DFT results

crystal & space group & case & functional & remark & result & experiment \\
\hline
Ti$_{5}$P$_{3}$ & P6$_{3}$/mcm & neutral titanium vacancy defect (8-fold site), 32-atom cell, P-rich & optB86b-vdW & doubtful: it includes the strain energy of another functional's geometry & energy of formation -0.17 eV & - \\
Ca$_{3}$La$_{4}$ & I4/mmm & (101) face, 3.7 Å film & BLYP & doubtful: the cells may differ in a second way, such as a distortion that only some of them made, so their differences needn't come from the stated change & average DOS within approximately ±0.2 eV of the Fermi level 1.919 states/eV per atom & - \\
Pd$_{4}$Cu$_{3}$In$_{2}$ & C2/m & (010) face, 8.1 Å film & optB88-vdW & - & work function φ 4.56 eV & - \\
GeSi$_{6}$C & Amm2 & neutral silicon vacancy defect (next to 1 C), 64-atom cell, from the pure elements & HSE06 hybrid DFT & doubtful: it includes the strain energy of another functional's geometry & energy of formation 2.35 eV & - \\
2H-MoTe2 & P63/mmc & Se substituting for Te, 2.78% Se & RS-DDH & - & calculated widest gap in the density of states around E$_{F}$ 1.072 eV; calculated energy separation between the highest filled and lowest empty states 1.072 eV & undoped MoTe2 (2H, P63/mmc): band gap = 0.88 eV (300 K, infrared measurement at ambient conditions) \\
Ti5MoSe8 & Pm & middle pair & HSE06 hybrid DFT & doubtful: it includes the strain energy of another functional's geometry & E(pair) − E(isolated defects) -0.049 eV & - \\
V4AuAsN2 & P-6m2 & - & r²SCAN+SOC & doubtful: it includes the strain energy of another functional's geometry & E$_{form}$ -0.78 eV per atom & - \\
Fe$_{5}$Ni$_{6}$Cu & Cmmm & - & EAM (force field) & - & atomic volume 11.4 Å³ per atom & - \\
CsCdAs & P4/nmm & - & r2SCAN meta-GGA & - & atomic volume 32.0 Å³ per atom & - \\
Mg$_{3}$Si$_{2}$ & P4$_{3}$2$_{1}$2 & (100) face, 5.2 Å film & PET-MAD-S 1.6 (machine-learned potential) & - & surface energy per unit area 0.74 J m⁻² & - \\
ScZrGe & P4/nmm & (001) surface, 22.5 Å film & rev-vdW-DF2 & doubtful: it includes the strain energy of another functional's geometry & surface energy per unit area 1.09 J m⁻² & - \\
Sn$_{5}$Ge$_{7}$ & P2 & neutral germanium vacancy defect (site 4 of 4), 24-atom cell & HSEsol & - & average DOS within approximately ±0.4 eV of the Fermi level 0.199 states/eV per atom & - \\
Ca$_{2}$MnO$_{3}$ & P$\bar{3}$m1 & - & optPBE-vdW & - & largest single-site spin moment (m$_{max}$) 4.447 μ_B & - \\
MnB$_{2}$TiO$_{6}$ & R$\bar{3}$ & neutral titanium vacancy defect, 40-atom cell & BEEF-vdW & - & net spin magnetic moment per cell 16 μ_B; largest single-site spin moment (m$_{max}$) 3.834 μ_B & - \\
Cd$_{2}$Ge$_{2}$P$_{3}$As & C2 & silicon substitutional on arsenic, 1 in 4 & MACE-MPA-0 (machine-learned potential) & - & substitutional energy 0.75 eV & - \\
Hg$_{2}$SiGeO$_{6}$ & R$\bar{3}$ & - & PBEsol+D3 & - & effective mass of electrons 0.16 m0 & - \\
CaAg$_{2}$IrF$_{8}$ & P2/m & neutral hydrogen interstitial, 36-atom cell & r2SCAN meta-GGA & doubtful & spin polarization ratio near the Fermi energy -44.60 % & - \\
MgIrRhAl & F$\bar{4}$3m & (110) face, 10.7 Å film & HSE12s & doubtful & average DOS within approximately ±0.2 eV of the Fermi level 0.315 states/eV per atom & - \\
ZrSn2Se6 & P-3m1 & neutral Se interstitial, 36-atom cell & RS-DDH & - & calculated widest gap in the density of states around E$_{F}$ 0.443 eV; calculated energy separation between the highest filled and lowest empty states 0.443 eV & - \\
Na4AgCl5 & R-3m & (11-20) surface, 4.0 Å film & r2SCAN meta-GGA & doubtful: it includes the strain energy of another functional's geometry & surface energy per unit area 0.34 J m⁻² & - \\
Mg$_{2}$Sc$_{6}$O & Fm$\bar{3}$m & lithium substitutional on magnesium, 1 in 8 & DFT (PBEsol) & - & substitutional energy 0.85 eV & - \\
VZn$_{7}$ & Fm$\bar{3}$m & chromium substitutional on vanadium, 1 in 4 & AM05 & doubtful & average DOS within approximately ±0.4 eV of the Fermi level 0.397 states/eV per atom; spin polarization ratio near the Fermi energy -0.87 %; net spin magnetic moment per cell 0.800 μ_B; largest single-site spin moment (m$_{max}$) 2.282 μ_B & - \\
Pd$_{2}$BiTe$_{3}$ & P$\bar{3}$m1 & arsenic substitutional on bismuth, 1 in 6 & HSE06 hybrid DFT & - & average DOS within approximately ±0.4 eV of the Fermi level 0.368 states/eV per atom & - \\
Cr$_{2}$Rh$_{2}$C & - & thin film exposing the (10$\bar{1}$1) face, about 9 Å thick (on the ordered crystal's own axes) & DFT (PBEsol) & - & cell parameter a 2.709 Å; b-axis lattice constant 17.35 Å; mean nearest-neighbour (NN) spacing 2.173 Å; thickness d from the bottommost to the topmost atom 8.431 Å & - \\
ZrTi$_{2}$Co$_{3}$Cu$_{6}$ & Fmmm & - & r2SCAN meta-GGA & - & transverse wave speed c$_{T}$ in a polycrystalline solid 2.669 km/s; Debye temperature derived from elastic moduli 385.5 K & - \\
A15 Mo$_{3}$Si & - & - & PET-OMat-S (machine-learned potential) & - & polycrystalline longitudinal elastic wave velocity v$_{l}$ 6.877 km/s; transverse wave speed c$_{T}$ in a polycrystalline solid 3.876 km/s; Debye temperature derived from elastic moduli 523.6 K & Debye temperature = 450 K \\
MnFeGe & Pmmn & (010) face, 5.7 Å film & DFT-LDA & - & average DOS within approximately ±0.2 eV of the Fermi level 1.148 states/eV per atom; spin polarization ratio near the Fermi energy -44.22 %; largest single-site spin moment (m$_{max}$) 3.426 μ_B & - \\
W3RuIr2 & P4/mmm & - & DFT (PBEsol) & - & average DOS within approximately ±0.2 eV of the Fermi level 0.653 states/eV per atom; polycrystalline shear modulus in the Voigt-Reuss-Hill approximation 184.1 GPa; Young's modulus (Voigt–Reuss–Hill average) 470.2 GPa; elastic tensor component C$_{11}$ 683.4 GPa; elastic tensor component C$_{12}$ 118.6 GPa; elastic tensor component C$_{13}$ 248.9 GPa & - \\
chalcopyrite CuAlSe2 & I-42d & - & HSE06 hybrid DFT & - & calculated widest gap in the density of states around E$_{F}$ 2.278 eV; calculated energy separation between the highest filled and lowest empty states 2.278 eV & band gap = 2.6 eV \\
VNbO$_{4}$ & C2/m & (001) face, 18.7 Å film & HSE06 hybrid DFT & - & largest single-site spin moment (m$_{max}$) 1.610 μ_B & - \\
β-TeI & C2/m & neutral Te vacancy (5-fold site), 24-atom cell & DFT (PBEsol) & - & calculated widest gap in the density of states around E$_{F}$ 0.261 eV & undoped TeI (β, C2/m): band gap = 0.78 eV (single crystal, thermal gap from conductivity, electrical conductivity vs temperature) \\
Y2LuScO6 & P-6m2 & (11-20) surface, 3.6 Å film & HSE06 hybrid DFT & - & calculated minimum direct band gap 4.606 eV & - \\